PBEsol run on ZrSiC2 (P63mc) (remark: without LO-TO splitting) finished: ω_max(Γ) = 820 cm-1
PBEsol run on AlGa3N4 (No. 121), -1.5% uniaxial strain along [001] (remark: without LO-TO splitting) finished: ω_max(Γ) = 707 cm-1
vdW-DF2 run on MoTa5 (No. 123) (remark: without LO-TO splitting) finished: ω_max(Γ) = 191 cm-1
SOGGA run on BaCu2Mg (No. 166), on the lattice of BaMgAu2 (remark: without LO-TO splitting) finished: ω_max(Γ) = 245 cm-1
PBEsol run on Al4As2InSb3 (No. 8), +2% uniaxial strain along [010] (remark: without LO-TO splitting) finished: ω_max(Γ) = 336 cm-1
PBEsol run on CPbSc3 (No. 221) (remark: without LO-TO splitting) finished: ω_max(Γ) = 503 cm-1
PET-OMAD-S (machine-learned potential) run on AlCu2Ni (No. 123) (remark: without LO-TO splitting) finished: ω_max(Γ) = 315 cm-1
PET-MAD-S 1.6 (machine-learned potential) run on Al3GaSc2 (No. 166) (remark: without LO-TO splitting) finished: ω_max(Γ) = 457 cm-1
PBEsol run on IrNbTa2 (No. 40) (remark: without LO-TO splitting) finished: ω_max(Γ) = 296 cm-1
HSE06 run on ZnS (P3m1), -1% biaxial strain in the (10-10) plane (remark: without LO-TO splitting) finished: ω_max(Γ) = 348 cm-1; vs observed: unstrained ZnS (F-43m): highest zone-centre phonon = 277 cm⁻¹ (Raman scattering at room temperature)
PET-OMat-S (machine-learned potential) run on Fe2NiSi (No. 216) (remark: without LO-TO splitting) finished: ω_max(Γ) = 299 cm-1
SOGGA run on 3R-AgInO2, -1% uniaxial strain along [11-20] (remark: without LO-TO splitting) finished: ω_max(Γ) = 606 cm-1; vs observed: unstrained AgInO2 (3-layer polytype, R-3m): highest zone-centre phonon = 614 cm⁻¹ (powder, Raman)